Simulation summary

Q: What does WC give for the (11-20) surface of Mn2SbBi (P-6m2) (8.4 Å film) (remark: doubtful: it includes the strain energy of another functional's geometry)?
A: The surface energy σ is 1.07 J/m².

Task: estimate the DFT-r2SCAN result for the (0001) surface of dhcp Co (P63/mmc) (9.9 Å film).
Answer: WF 5.06 eV
Experiment gives Co (hcp, P63/mmc) a work function of 5.1 eV ((0001) face, 300 K, photoemission).

Q: What does DFT-r2SCAN give for Zn4SnSiO8 (F-43m, #216)?
A: The average high-frequency dielectric constant is 4.087, the n∞ (orientational average) is 2.022 and the refractive index difference ne − no is 0.000.

Q: What does DFT (LDA) give for C substituting for N (next to 1 Ge and 2 Si) in GeSi5N8 (I-4) (1 in 16)?
A: The net μ_spin per cell is 1 μ_B and the maximum atom-resolved spin moment is 0.685 μ_B.

Task: estimate the DFT-r2SCAN result for a neutral Nb vacancy (site 2 of 2) in TiNb2Mo2N5 (titanium niobium molybdenum nitride) (P3m1, #156) (40 atoms/cell).
Answer: N(E) within ~0.4 eV of EF 0.342 states/eV per atom

Q: What does PET-OMat-S (machine-learned potential) give for Pt2CoNiGa3Al3 (Pm, #6)?
A: The atomic volume is 15.2 A^3/atom.

Task: estimate the B3LYP result for P replacing O in Ba2LaSbO6 (R-3, #148) (on 1 of 24 sublattice sites).
Answer: computed largest energy gap near the Fermi level 2.029 eV, computed electronic gap between occupied and empty levels 1.918 eV, net μ_spin per cell 1 μ_B and maximum atom-resolved spin moment 0.343 μ_B

Q: What does MACE-MPA-0 (machine-learned potential) give for a (11-20) slab of BeGeAs2 (R3m, #160) (t_film = 3.8 Å)?
A: The surface energy σ is 0.61 J/m².